Computed values

| Compound | Space group | System | Functional | Remark | Mean atomic volume [Å^3/atom] | lab value |
|---|---|---|---|---|---|---|
| Zr-Mn-Co-Sn compound ZrMnCoSn | F-43m | - | PET-OMat-S (machine-learned potential) | - | 15.4 | - |
| beta-elemental tin | - | - | HSE06 | - | 27.3 | volume = 27.06 Å³/atom (298 K, diffraction) |
| Cr4AsP | P4/nmm | 2 + 2 superlattice | r2SCAN | not the ground state; doubtful | 15.7 | - |
| TaNb3Co2Ni2 | Cm | 2 + 2 superlattice | HSE06 | - | 14.1 | - |
| K2CeI5Br | Cm | - | MACE-MPA-0+D3(BJ) (machine-learned potential) | - | 41.4 | - |
| Ni-Pd-Al compound NiPdAl | P4/mbm | superlattice period 1 + 1 | r2SCAN | - | 13.4 | - |
| La-Cd compound LaCd3 | Fm-3m | - | PET-OMAD-S (machine-learned potential) | - | 24.7 | - |
| Ti-Au compound TiAu2 | P6/mmm | - | r2SCAN | - | 17.0 | TiAu2 (I4/mmm): volume = 16.74 Å³/atom (diffraction) |